First-principles data

Task: estimate the PBEsol result for rock-salt CNb (+2.4% (001) biaxial strain, out-of-plane dimension fixed).
Answer: density of states within about 0.2 eV of the Fermi energy 0.383 states/eV per atom, avg. Fermi velocity vF 7.844 10⁵ m/s, ΔE vs. the undeformed cell 30.08 meV/atom and average in-plane stress (tensile positive) 17.44 GPa

Task: estimate the SevenNet-0 (machine-learned potential) result for CaMgFeH6 (F-43m) (remark: without LO-TO splitting).
Answer: highest optical phonon frequency at Γ 2029 1/cm

Task: estimate the PBE result for trigonal ordered HgS0.5Te0.5 (P3m1, #156) (+1% axial strain in the [0001] direction).
Answer: ΔE vs. the undeformed cell 0.530 meV/atom and uniaxial stress (tension positive) 0.538 GPa

Task: estimate the r²SCAN result for YNbO4 (P-4m2).
Answer: hole effective mass mh* harmonically averaged over directions 1.411 m0

Q: What does PW91 give for B2 NiTi (Pm-3m, #221) (remark: doubtful: it includes the strain energy of another functional's geometry)?
A: The energy per atom referenced to the P21/m structure is 56.17 meV/atom.

Q: What does PBEsol give for hexagonal Ag4Al5Cu (P-6m2, #187) (P = 3 GPa)?
A: The ΔV/V0 is -2.533 %.

Task: estimate the SCAN result for PdNi5Al6 (C2/m) (-1.5% biaxial strain in the (010) plane).
Answer: density of states within about 0.4 eV of the Fermi energy 0.397 states/eV per atom

Q: What does PBEsol give for monoclinic ordered Hg0.25Zn0.75S (Pm, #6) (+3% (010) biaxial strain, out-of-plane dimension fixed)?
A: The theoretical electronic band gap is 0.8 eV.

Task: estimate the PBEsol result for SnSiO4 (Pc).
Answer: electron band mass 0.58 m0

Task: estimate the PBE+D3(BJ) result for monoclinic Se8SnTaTi2 (P2/m, #10).
Answer: minimum first-shell distance around Sn 2.703 angstrom and maximum first-shell bond length around tin 2.726 angstrom

Q: What does MEAM (force field) give for orthorhombic CoMn3Ni4 (Cmmm, #65) (-0.8% isotropic strain within the (001) plane) (remark: doubtful: it relaxed to a cell whose proportions differ from the given one's by over 8%)?
A: The mean atomic volume is 11 Å³ per atom.

Task: estimate the TASK result for MnPS3 (C2/m).
Answer: highest spin moment of any atom 4.418 Bohr magnetons
Experimentally, it has an ordered moment of 4.43 μB (monoclinic layered, antiferromagnetic, for Mn, neutron powder diffraction).

Q: What does PBEsol give for rhombohedral BiFeO3 (+1.2% isotropic strain within the (0001) plane) (remark: doubtful)?
A: The electron band mass is 3.28 m0.

Q: What does r²SCAN give for CaLiNiP2 (I-4m2)?
A: The density of states within about 0.2 eV of the Fermi energy is 0.252 states/eV per atom.

Q: What does r²SCAN give for L12 LaSn3 (+0.75% axial strain in the [001] direction)?
A: The avg. Fermi velocity vF is 6.497 10⁵ m/s, the ΔE vs. the undeformed cell is 0.171 meV/atom and the uniaxial stress (tension positive) is 0.302 GPa.

Q: What does SCAN give for cubic As3Ga4N (P-43m, #215)?
A: The mean atomic volume is 19 Å³ per atom.

Task: estimate the PBE+D3(BJ) result for orthorhombic MoS8V2W (Pmm2, #25) (-0.75% isotropic strain within the (010) plane).
Answer: mean atomic volume 17 Å³ per atom

Q: What does HSE06@PBE give for tetragonal Pb3S2Se (I4/mmm, #139) (uniaxial [001] strain of +1.5%, laterally clamped)?
A: The theoretical electronic band gap is 0.8 eV.

Q: What does PBE give for tetragonal AuC2GaMn6 (P4/mmm, #123) (+1% (100) biaxial strain, out-of-plane dimension fixed)?
A: The theoretical electronic band gap is 0.0 eV.

Q: What does PBE give for hcp Au (P6_3/mmc, #194) (-1.6% isotropic strain within the (11-20) plane)?
A: The softest optical mode frequency at q = 0 (negative if unstable) is 39.06 1/cm.

Task: estimate the r²SCAN result for monoclinic AlAs3Ga3Sb (Cm, #8).
Answer: minimum first-shell distance around As 2.435 angstrom and maximum first-shell bond length around arsenic 2.498 angstrom

Q: What does MACE-MPA-0 (machine-learned potential) give for W2MoN3 (Amm2) (remark: without LO-TO splitting)?
A: The highest optical phonon frequency at Γ is 584 1/cm.

Task: estimate the PBE result for tetragonal AlLaO3 (I4/mcm, #140).
Answer: a 5.396 angstrom, c-axis lattice parameter 7.684 angstrom, density 6.350 g/cm³, average distance from each atom to its closest neighbor 2.045 angstrom and minimum distance from Al to any other atom 1.921 angstrom
Experimentally, AlLaO3 (rhombohedral perovskite, R-3c) has a density of 6.51 g/cm³.

Task: estimate the r²SCAN result for hexagonal C2N3Nb2W3 (P-6m2, #187).
Answer: density of states within about 0.2 eV of the Fermi energy 0.233 states/eV per atom

Q: What does rSCAN give for orthorhombic CuF4Fe (Cmmm, #65) (remark: doubtful)?
A: The density of states within about 0.2 eV of the Fermi energy is 0.743 states/eV per atom and the electron spin polarization in an energy window around EF is -100 %.

Q: What does CHGNet 0.3.0 (machine-learned potential) give for triclinic F5Mn3O (P-1, #2) (+4.5% isotropic strain within the (001) plane) (remark: not the ground state)?
A: The mean atomic volume is 14 Å³ per atom.

Task: estimate the r²SCAN result for monoclinic Ag3KSe2 (C2/m, #12) (+3% (010) biaxial strain, out-of-plane dimension fixed).
Answer: average distance from each atom to its closest neighbor 2.783 angstrom, minimum first-shell distance around Ag 2.620 angstrom and maximum first-shell bond length around silver 3.245 angstrom

Task: estimate the PBEsol result for pseudocubic CdIn2Se4 (uniaxial [100] strain of -3.6%, laterally clamped) (remark: without LO-TO splitting).
Answer: highest optical phonon frequency at Γ 217 1/cm

Task: estimate the PBE result for orthorhombic CrHfN4Ti2 (Pmmm, #47) (+2% isotropic strain within the (001) plane).
Answer: net spin moment 0.2 μB per atom

Q: What does PBEsol give for Pb3CdSeTe3 (Pmmm)?
A: The maximum first-shell bond length around lead is 3.224 angstrom.

Task: estimate the optB88-vdW result for 2H delafossite AlCuO2.
Answer: mean atomic volume 10 Å³ per atom
When it is measured, the volume is 9.99 Å³/atom (diffraction).

Task: estimate the GLLB-SC result for trigonal HfS8Sn2Zr (P3m1, #156).
Answer: electron band mass 0.65 m0